DFT results

Calculations on Sr₄PbTe₃Se₂ in No. 8 with r2SCAN+rVV10 (remark: doubtful: it includes the strain energy of another functional's geometry) yield an enthalpy of formation of -1.83 eV per atom.

Calculations on Cs₂AlCl₅ in No. 107 with PBEsol yield an enthalpy of formation of -1.90 eV per atom.

Calculations on In3P2Sb in Cm with r2SCAN yield an enthalpy of formation of -0.28 eV per atom.

With HSE06, we obtain for Sr₂CdO₃ in No. 44 an enthalpy of formation of -2.17 eV per atom.

Calculations on AgCd2AlS4 in I-42m with r2SCAN yield an enthalpy of formation of -0.88 eV per atom.

Calculations on HfRuNiAl in No. 216 with HSE06 yield an enthalpy of formation of -0.74 eV per atom.

Calculations on Cu₂InSnSb₂ in No. 160 with HSE06 yield an enthalpy of formation of 0.05 eV per atom.

Calculations on TiPt₂S₂Se₄ in No. 12 with rVV10 yield an enthalpy of formation of -0.64 eV per atom.

Calculations on Sc₃ZnGa₃Ge₂ in No. 189 with MACE-MPA-0 (machine-learned potential) yield an enthalpy of formation of -0.55 eV per atom.

Calculations on Ba₂TiPbO₆ in No. 38 with HSE06 yield an enthalpy of formation of -2.50 eV per atom.

With HSE06, we obtain for Sn₆SiGe₅ in No. 8 an enthalpy of formation of 0.05 eV per atom.

Calculations on ordered CoGa₀.₂₅Al₀.₇₅ in No. 47 with AM05 (remark: doubtful: it includes the strain energy of another functional's geometry) yield an enthalpy of formation of -0.57 eV per atom.

Calculations on Pb2BiI in R-3m with r2SCAN yield an enthalpy of formation of -0.34 eV per atom.

Calculations on potassium hexafluoropalladate(IV) (K₂PdF₆) in No. 164 with SevenNet-l3i5 (machine-learned potential) yield an enthalpy of formation of -2.14 eV per atom. As measured, it has a formation enthalpy of -2040 kJ/mol (at 298 K, by solution calorimetry).

With LDA, we obtain for Y₂Se₂Te in No. 164 an enthalpy of formation of -1.70 eV per atom.

With r2SCAN+D4, we obtain for Ca₂N₂H in No. 15 (remark: doubtful: it includes the strain energy of another functional's geometry) an enthalpy of formation of -0.76 eV per atom.

Calculations on BaSrGa2Si2 in P4mm with LDA yield an enthalpy of formation of -0.32 eV per atom.

Calculations on Ti₂Sn in No. 194 with HSE06 yield an enthalpy of formation of -0.38 eV per atom.

Calculations on HfTiTaN₃ in No. 107 with SG4 yield an enthalpy of formation of -1.60 eV per atom.

Calculations on K3NbS4 in I-43m with PBEsol yield an enthalpy of formation of -1.21 eV per atom.

Calculations on BaSrPdAg in No. 216 with LDA yield an enthalpy of formation of -0.34 eV per atom.

Calculations on AsTe in I4/mmm with r2SCAN yield an enthalpy of formation of 0.12 eV per atom.

With PET-OMAD-S (machine-learned potential), we obtain for TaNbCu3In3 in P4mm an enthalpy of formation of 0.16 eV per atom.

With HSE06, we obtain for Ag₄CuAu₃P₄ in No. 121 an enthalpy of formation of 0.23 eV per atom.

Calculations on Cd4HgS3Te2 in R3m with PBEsol+D3(BJ) yield an enthalpy of formation of -0.37 eV per atom.

Calculations on Cd₆SSe₅ in No. 156 with PET-OMat-S (machine-learned potential) yield an enthalpy of formation of -0.62 eV per atom.

With SevenNet-0 (machine-learned potential), we obtain for PdAuSn in I4mm an enthalpy of formation of -0.31 eV per atom.

Calculations on W₂Ni in No. 65 with AM05 (remark: doubtful: it includes the strain energy of another functional's geometry) yield an enthalpy of formation of 0.13 eV per atom.

With AM05, we obtain for NaAgCdS₂ in No. 156 an enthalpy of formation of -0.55 eV per atom.

Calculations on CaLa2Hg3 in P4/mmm with WC yield an enthalpy of formation of -0.63 eV per atom.

With r2SCAN+SOC, we obtain for In₆AsPS₄ in No. 12 an enthalpy of formation of -0.47 eV per atom.

With r2SCAN+D4, we obtain for Cs₂Cd₂F₄BrCl in No. 107 an enthalpy of formation of -2.32 eV per atom.